- CdAlCrS₄ in Imma, #74: DFT-PBE V/N 19.7 Å3/atom
- (010)-oriented ordered Ge₀.₁₂₅Si₀.₈₇₅ surface in Cmm2, #35, H-capped slab of thickness 9.5 Å: HSE06@PBE EA 3.58 eV
- (112̄0)-oriented WC-type tantalum monocarbide surface, d_slab = 7.6 Å: DFT-PBE (remark: doubtful) electronic density of states near the Fermi level (within about 0.2 eV) 0.363 states/eV per atom
- InGaSb2 in P1, neutral Ga-on-Sb antisite (next to 3 Ga and 1 In), 36-atom cell: DFT-r2SCAN calculated highest occupied to lowest unoccupied eigenvalue gap 0.000 eV
- (112̄0)-oriented BaHgO₂ surface in R3̄m, #166, d_slab = 4.2 Å: DFT-PBE surface formation energy 0.30 J/m²
- Hf₂Zr₂N₃ in R3m, #160, neutral Zr-on-Hf antisite defect (Zr_Hf) (site 1 of 2), 28 atoms per supercell: DFT-PBEsol average outward displacement of the defect's nearest neighbors 0.018 Å, maximum host-atom displacement 0.019 Å
- (101)-oriented theta-Al₂Cu surface, d_slab = 5.6 Å: DFT-PBEsol work function 4.48 eV
- ZrSnS₄ in P2/m, #10, two-dimensional structure, 1 ML: PET-OMat-S+D3(BJ) (machine-learned potential) cleavage energy Ecl 0.36 J/m²
- ordered ZnS₀.₆Se₀.₄ in Cm, #8: HSE06@PBE calculated maximum bandgap in the neighbourhood of the Fermi energy 2.660 eV, calculated highest occupied to lowest unoccupied eigenvalue gap 2.660 eV
- zinc-blende InSb in F-43m: PBE+D2 (remark: doubtful: it includes the strain energy of another functional's geometry) enthalpy of formation 0.20 eV/atom; vs lab value: formation enthalpy = -30.5 kJ/mol (298.15 K)
- (001)-oriented ordered Zr₀.₅Ti₀.₅O₂ surface in C2/m, #12, d_slab = 14.4 Å: DFT-PBEsol VBM depth below vacuum 6.30 eV
- LiInSe₂ (LISe) in Pna2₁, #33, (010) facet, d_slab = 4.2 Å: rev-vdW-DF2 calculated energy band gap 2.18 eV; vs lab value: bulk LiInSe2 (Pna21): band gap = 2.86 eV
- CsHClF in Ima2, #46: DFT-PBEsol unit cell dimension a 8.346 Å, unit-cell parameter b 6.885 Å, unit cell dimension c 6.717 Å, mass per unit volume 3.242 g/cm^3, average nearest-neighbor distance ⟨dNN⟩ 1.754 Å, min. internuclear distance 1.024 Å
- (010)-oriented HfMoO₅ surface in Cm, #8, d_slab = 5.7 Å: DFT-PBEsol surface formation energy 0.39 J/m²
- HfZr₄TiN₆ in Cm, #8: DFT-r2SCAN electronic density of states near the Fermi level (within about 0.4 eV) 0.283 states/eV per atom
- (112̄0)-oriented InAlPAs surface in R3m, #160, d_slab = 6.1 Å: DFT-r2SCAN EA 4.80 eV
- (110)-oriented TiVSi₄ surface in F222, #22, d_slab = 8.1 Å: AM05 electronic density of states near the Fermi level (within about 0.2 eV) 0.637 states/eV per atom
- Ti3MoSe4Te3S in Pm: SCAN (remark: doubtful: it includes the strain energy of another functional's geometry) enthalpy of formation -0.81 eV/atom
- HfZrTaSe₆, two-dimensional structure: DFT-PBE work function 4.94 eV
- Ni₃Al₅ in C2/m, #12, substitutional Cd impurity at the Al site (Cd_Al) (next to 7 Al and 5 Ni), on 1 of 20 sublattice sites: DFT (LDA) electronic density of states near the Fermi level (within about 0.4 eV) 0.406 states/eV per atom
- (001)-oriented rock salt aluminum nitride surface, d_slab = 14.2 Å: DFT-PBEsol EA 1.38 eV; vs lab value: AlN (P63mc): electron affinity = 1.9 eV
- Ca₂GeO₄ (calcium orthogermanate) in P2₁/c, #14, substitutional Cl impurity at the O site (Cl_O) (site 2 of 4), on 1 of 16 sublattice sites: DFT-PBE (remark: doubtful: it includes the strain energy of another functional's geometry) energy of substitution 3.22 eV
- ZrVB₄ in Immm, #71: DFT-PBEsol V/N 9.0 Å3/atom
- wurtzite cadmium(II) oxide, neutral Xe at an interstitial site (Xeᵢ), oxygen-rich, 36 atoms/cell: DFT-r2SCAN E_f 4.26 eV
- 3R-copper indium oxide: DFT-PBEsol V/N 13.7 Å3/atom; vs lab value: volume = 13.60 Å³/atom (diffraction)
- 3C-SiC in F-43m, (110) surface, 9.3 Å film, hydrogen-capped: PBEsol+D3(BJ) calculated Eg (direct) 1.919 eV; vs lab value: bulk SiC (3C, F-43m): smallest direct gap = 6.0 eV (298 K)
- ZrGeHf4O12 in I222: DFT-PBE enthalpy of formation -2.91 eV/atom
- calcite calcium carbonate, neutral C vacancy defect (Vac_C), 30-atom supercell, referenced to the pure elements: MACE-MPA-0 (machine-learned potential) E_f 7.00 eV
- Ga₂BP₃ in Cc, #9, neutral native B interstitial (Bᵢ), 36 atoms per supercell: DFT-PBE calculated maximum bandgap in the neighbourhood of the Fermi energy 0.784 eV, calculated highest occupied to lowest unoccupied eigenvalue gap 0.000 eV
- orthorhombic iron diselenide, substitutional As impurity at the Se site (As_Se), on 1 of 16 sublattice sites: MACE-MPA-0 (machine-learned potential) energy of substitution 0.10 eV
- (112̄0)-oriented SnCdTe₂ surface in R3̄m, #166, d_slab = 4.4 Å: DFT-PBEsol surface formation energy 0.22 J/m²
- (001)-oriented K₂MgH₂F₂ surface in I4/mmm, #139, d_slab = 13.3 Å: PBE+D3(BJ) surface formation energy 0.28 J/m²